Calculated properties

Ca4Cu8GaGeAs6 [I-42m] by HSE03 → volume 17.8 Å³ per atom
MgRbAs [No. 129] by hybrid DFT (HSE06) → volume 28.8 Å³ per atom
AlCu5Nb2 [No. 47] by PET-OMat-S (machine-learned potential) → volume 14.2 Å³ per atom
A15 V3Au [Pm-3n] by AM05 → volume 13.8 Å³ per atom [experiment: V3Au (Pm-3m): volume = 15.57 Å³/atom (diffraction)]
Pd3Co2 [Cmmm], spins parallel by DFT (LDA) → volume 12.8 Å³ per atom
CsSiN [No. 129] by hybrid DFT (HSE06) → volume 35.0 Å³ per atom
Cu2CaO3 [No. 65] by DFT-PBEsol → volume 11.7 Å³ per atom
Zn3Pt3Sc2Zr [No. 38] by r²SCAN+D3(BJ) → volume 17.0 Å³ per atom
Ga3NiLa [No. 107], +0.75% uniaxial strain along [001] by PET-OMat-S (machine-learned potential) → volume 19.1 Å³ per atom
Rb3RhH6 [Fm-3m] by DFT-PBEsol → volume 16.0 Å³ per atom
CuCo3Mo3 [No. 160], at 8 GPa by EAM (force field) → volume 13.1 Å³ per atom
Cu2Mg3Ca2 [No. 12] by DFT (r2SCAN) → volume 22.8 Å³ per atom
Zr3Pd2Cu [Cmmm] by DFT (r2SCAN) → volume 18.1 Å³ per atom
Cs2KRbS6 [Cm] by hybrid DFT (HSE06) → volume 32.8 Å³ per atom
BiGa2AlN4 [C2] by MACE-MPA-0 (machine-learned potential) → volume 13.3 Å³ per atom
BaMg2Si2O7 [C2/c], +3% biaxial strain in the (001) plane by PET-MAD-S 1.6 (machine-learned potential) → volume 13.7 Å³ per atom [experiment: unstrained BaMg2Si2O7 (C2/c): volume = 13.19 Å³/atom (diffraction)]